Simulation summary

DFT (LDA) predicts that NbFeSb (niobium iron antimonide) [F-43m] (remark: without LO-TO splitting) has a maximum zone-center phonon frequency (no LO-TO splitting) of 274 cm⁻¹.
DFT-PBEsol gives Si2P2O [Cmc21] a direction-averaged hole mass mh (harmonic mean) of 0.689 m₀.
GW (G0W0@LDA) gives Hf1 S1 Se1 [P2/m] ((100) plane strained biaxially by +0.75%) a calculated energy band gap of 1.04 eV.
DFT-PBEsol gives Hg7 S5 Se2 [I-4m2] a formation energy from the elements of -0.18 eV per atom.
MACE-MPA-0 (machine-learned potential) predicts that C2 Ge1 Sn1 Ta2 [P3m1] has an average volume per atom of 16.8 Å³ per atom.
DFT-PBEsol gives ZrSiO4 [I41/amd] (+1.5% uniaxial strain along [001]) an average volume per atom of 11.0 Å³ per atom. In the lab, unstrained ZrSiO4 (I41/amd) shows a volume of 10.90 Å³/atom (diffraction).
PW91 gives rhombohedral aluminum carbide (remark: doubtful: it includes the strain energy of another functional's geometry) a formation energy from the elements of -0.21 eV per atom. Experiment gives Al4C3 (R-3m) a formation enthalpy of -51.6 kcal/mol (298 K).
HSE06@PBE gives Cd1 O2 Sn1 [Cmc2_1] a calculated smallest direct gap of 1.825 eV.